In experiments on BeO (P63mc), the shear modulus is 165 GPa (polycrystal, 293 K). In experiments on BeO (phase not stated), the Young's modulus is 345 GPa (substrate ceramic with traces of glass). beta-beryllium oxide was studied in r²SCAN, where its shear modulus equals 140 GPa and its E-modulus equals 344 GPa. Within r²SCAN, Mg$_{24}$Bi$_{8}$N$_{7}$ (Pm$\bar{3}$m) is found to have a shear modulus of 46 GPa and an E-modulus of 114 GPa. Within GGA-PBEsol, HfTaN (P3m1) is found to have a shear modulus of 130 GPa and an E-modulus of 331 GPa. Within r²SCAN+U, TlCuO (Cmcm) is found to have a shear modulus of 4 GPa and an E-modulus of 11 GPa. Within r²SCAN+rVV10, GeSbTe3 (R-3) is found to have a shear modulus of 15 GPa and an E-modulus of 37 GPa. Within r²SCAN+U, Li$_{2}$CuTiO$_{4}$ (C2/m) is found to have a shear modulus of 49 GPa and an E-modulus of 120 GPa. Within r²SCAN, B20 RuGe (P213) is found to have a shear modulus of 89.7 GPa and an E-modulus of 232 GPa. LiTi$_{8}$C$_{7}$O$_{2}$ (P$\bar{3}$m1) was studied in r²SCAN, where its shear modulus equals 148 GPa and its E-modulus equals 362 GPa. Within r²SCAN, CaZnPt$_{2}$O$_{6}$ (Cmmm) is found to have a shear modulus of 50 GPa and an E-modulus of 139 GPa. Within r²SCAN, Ba3LaAgMn2O9 (P321) is found to have a shear modulus of 51 GPa and an E-modulus of 133 GPa. palladium diarsenide (PdAs$_{2}$) (C2/c) was studied in r²SCAN, where its shear modulus equals 46 GPa and its E-modulus equals 118 GPa. CdIn$_{2}$GeN$_{4}$ (I$\bar{4}$2m) was studied in r²SCAN, where its shear modulus equals 63 GPa and its E-modulus equals 166 GPa. Within r²SCAN, MnOs$_{3}$ (P6$_{3}$/mmc) is found to have a shear modulus of 184 GPa and an E-modulus of 452 GPa. Within GGA-PBEsol, Ta$_{6}$Si$_{2}$O$_{9}$N$_{2}$ (P$\bar{3}$m1) is found to have a shear modulus of 120 GPa and an E-modulus of 311 GPa. Within r²SCAN, BeB$_{2}$O$_{4}$ (I$\bar{4}$2d) is found to have a shear modulus of 203 GPa and an E-modulus of 494 GPa. Ge$_{2}$Te$_{3}$ (C2) was studied in r²SCAN+rVV10, where its shear modulus equals 9 GPa and its E-modulus equals 23 GPa. BaRe2O8 (I-4) was studied in r²SCAN, where its shear modulus equals 11 GPa and its E-modulus equals 28 GPa. Within r²SCAN+rVV10, CuAu-ordered GaAlAs2 (P-4m2) is found to have a shear modulus of 46 GPa and an E-modulus of 115 GPa. Within GGA-PBEsol, Zr$_{2}$Ge (I4/mcm) is found to have a shear modulus of 88 GPa and an E-modulus of 215 GPa. Experiment gives HgTe (F-43m) a shear modulus of 14.7 GPa and a Young's modulus of 39.4 GPa (290 K, Hill average from single-crystal stiffnesses). Within r²SCAN+rVV10, mercury telluride (HgTe) (Pa$\bar{3}$) is found to have a shear modulus of 15 GPa and an E-modulus of 40 GPa. Cs$_{6}$RbNaPb$_{8}$ (Pa$\bar{3}$) was studied in r²SCAN+rVV10, where its shear modulus equals 5 GPa and its E-modulus equals 12 GPa. Within r²SCAN+rVV10, Tl$_{5}$VO$_{5}$ (P1) (without spin polarization) is found to have a shear modulus of 11.5 GPa and an E-modulus of 30.3 GPa. CsSn$_{2}$Cl$_{6}$ (Fm$\bar{3}$m) was studied in r²SCAN+rVV10, where its shear modulus equals 15 GPa and its E-modulus equals 40 GPa. Within r²SCAN, Sr$_{2}$Se$_{7}$O$_{16}$ (P1) is found to have a shear modulus of 10 GPa and an E-modulus of 24 GPa.